DFT results

hexagonal TaWMo2As4 (P-6m2) / PBEsol / ρ 8.788 g/cc / average nearest-neighbor distance 2.470 Å / lattice constant a 4.283 Å / unit-cell edge length c 10.19 Å / mean As-site bond distance (CN = 5) 2.503 Å
tetragonal AlInMnNi (P4/mmm), biaxially strained by +3% in the (001) plane / PBE / magnetic moment per atom 0.72 Bohr magnetons per atom
monoclinic Ga4Al2P5Sb (Pm), in the unit cell of Ga4Al2As5Sb / PBEsol (remark: without LO-TO splitting) / highest phonon wavenumber at q = 0 (without LO–TO splitting) 393 cm⁻¹
cubic Li2InPb (Fm-3m) / revPBE / minimum optical phonon frequency ω_min at the Γ point (imaginary modes negative) 62.70 cm⁻¹
orthorhombic ordered MgS0.8Se0.2 (Imm2) / r2SCAN / mean atomic volume 23.3 Å^3/atom
cubic Si (Ia-3), 4.5 GPa / SCC-DFTB (tight binding) (remark: without LO-TO splitting) / highest phonon wavenumber at q = 0 (without LO–TO splitting) 486 cm⁻¹ [experiment: Si (diamond cubic, Fd-3m) at ambient pressure: highest zone-centre phonon 520 cm⁻¹ (single crystal, micro-Raman)]
tetragonal Ca2TiNbO6 (P4/mmm) / MACE-MPA-0 (machine-learned potential) (remark: without LO-TO splitting) / highest phonon wavenumber at q = 0 (without LO–TO splitting) 611 cm⁻¹
wurtzite CdSe (P6_3mc), under uniaxial strain of -2% in the [0001] direction / PET-OMat-S (machine-learned potential) / mean atomic volume 29.7 Å^3/atom [experiment: unstrained CdSe (P63mc): volume 28.05 Å³/atom (diffraction)]